DFT results

Formula	Space group	Case	lab value	Method	Remark	Result
GeGaSbS4	I-4m2	-	-	SevenNet-l3i5 (machine-learned potential)	-	volume 22 Å³/atom
ScInN2	R-3m	-	-	GGA-PBEsol	without LO-TO splitting	top optical phonon 580 cm-1
HgZnTe2	P3m1	on the lattice of CdZnTe2	-	LDA	without LO-TO splitting	top optical phonon 182 cm-1
Ag3PS3	R3c	-	-	PET-OMat-S (machine-learned potential)	-	volume 22 Å³/atom
KMn2O3	R-3m	-	-	PBE+U	-	lattice constant a 6.236 Å; lattice constant c 18.49 Å
La2ScInO6	P21/c	+2.4% biaxial strain in the (001) plane, other dimensions held	-	vdW-DF-C09	-	hole mass (harmonic mean over directions) 1.311 m_e
Pb2TiTaO6	P4/mmm	-	-	TPSS	-	density of states within about 0.2 eV of the Fermi level 0.288 states/eV per atom; spin polarisation near the Fermi level 24.93 %
Ga2PSb	R-3m	-	-	WC	-	density of states within about 0.2 eV of the Fermi level 0.444 states/eV per atom; mean Fermi velocity 9.168 10⁵ m/s
C15 ZrV2	-	-0.5% biaxial strain in the (110) plane	-	AM05	-	density of states within about 0.2 eV of the Fermi level 1.880 states/eV per atom
Sc2PbTiO6	P4/mmm	-	-	SevenNet-0 (machine-learned potential)	-	energy of formation -2.2 eV/atom
TaWC2	R-3m	+1.2% uniaxial strain along [1-100]	-	GGA-PBE	-	volume 11 Å³/atom
YScInN3	C2/m	at 4 GPa	-	WC	-	computed smallest direct gap 1.455 eV
zinc-blende BP	F-43m	+2.4% biaxial strain in the (110) plane, other dimensions held	unstrained BP (adamantine, F-43m): band gap = 2.0 eV (300 K)	PBE0	-	computed band gap 2.5 eV
fct PtFe	-	-	volume = 13.70 Å³/atom (diffraction)	optB86b-vdW	not the ground state; doubtful: the run may have ended in a false, metastable or unconverged electronic or spin state	volume 14 Å³/atom
ThSbSe	P4/nmm	on the lattice of ThSbTe	-	GGA-PBEsol	-	elastic constant C33 98.75 GPa; elastic constant C44 29.57 GPa; Poisson's ratio (Hill average) 0.271; longitudinal speed of sound in a polycrystal 3.290 km/s; transverse speed of sound in a polycrystal 1.845 km/s; elastic Debye temperature 199.3 K
Mo2S3Se	Pmn21	-	Mo2S3Se (alloy, P63/mmc): optical gap = 1.79 eV (1 layer, photoluminescence)	r2SCAN+rVV10	-	computed band gap 0.8 eV